First-principles data

crystal & symmetry & system & method & remark & result & lab value \\
\hline
CsCl-type CoSi & Pm$\bar{3}$m & - & PBEsol & - & mean atomic volume 10 A^3/atom & - \\
GaCu2Ag & P4/mmm & on the lattice of AuCu2Ag & r2SCAN & - & elastic constant C$_{13}$ 95.62 GPa; elastic constant C$_{33}$ 101.8 GPa; elastic constant C$_{44}$ 58.54 GPa; polycrystalline Poisson's ratio ν (Hill average) 0.385; longitudinal sound velocity v$_{l}$ (polycrystalline) 3.863 km/s; polycrystalline transverse sound velocity 1.672 km/s & - \\
Co2Pt & C2/m & no spin & PBEsol & - & D(E) averaged from about 0.4 eV below to about 0.4 eV above E$_{F}$ 2.159 states/eV per atom; ΔE vs. the FM-initialized calculation 207.2 meV per Co atom & - \\
Mg$_{3}$La$_{3}$Pt$_{2}$Zn intermetallic & P$\bar{6}$2m & - & r2SCAN & - & theoretical density 7.311 g/cc; average distance from each atom to its closest neighbor 2.946 Å; length of lattice vector a 7.636 Å; unit-cell edge length c 4.251 Å; average nearest-neighbor distance at the 6-coordinate Zn site 2.805 Å & - \\
Al$_{6}$NiIrRu$_{4}$ & P4mm, tetragonal & - & LDA & - & D(E) averaged from about 0.4 eV below to about 0.4 eV above E$_{F}$ 0.547 states/eV per atom & - \\
cubic GeTe & Fm-3m & at 4 GPa & optB86b-vdW & doubtful: the gap is so narrow that the bands may be crossed or inverted & theoretical band gap 0.1 eV & GeTe (distorted rock salt, R3m) at ambient pressure: band gap 0.6 eV \\
Cu$_{2}$BiMnSe$_{4}$ (copper bismuth manganese selenide) & I$\bar{4}$2m & - & MACE-MPA-0 (machine-learned potential) & - & enthalpy of formation -0.3 eV/atom & - \\
Ti3IrPdIn3 & P-6 & - & SevenNet-l3i5 (machine-learned potential) & - & incompressibility 95 GPa & - \\
rutile-type CuF$_{2}$ & P4$_{2}$/mnm & - & mTASK & not the ground state & largest on-site spin moment 0.781 μB & CuF2 (monoclinic distorted rutile, P21/c): ordered moment 0.75 μB (for Cu, neutron powder diffraction) \\
CuInGaTe$_{4}$ (copper indium gallium telluride) & P222 & - & TASK & - & D(E) averaged from about 0.2 eV below to about 0.2 eV above E$_{F}$ 0.557 states/eV per atom & - \\
CoPdSi (cobalt palladium silicide) & P6$_{3}$/mmc & - & SevenNet-l3i5 (machine-learned potential) & - & incompressibility 218 GPa & - \\
NbWGe$_{2}$Si$_{2}$ & C2/m & +0.8% (001) biaxial strain & PET-MAD-S 1.6 (machine-learned potential) & - & mean atomic volume 15 A^3/atom & - \\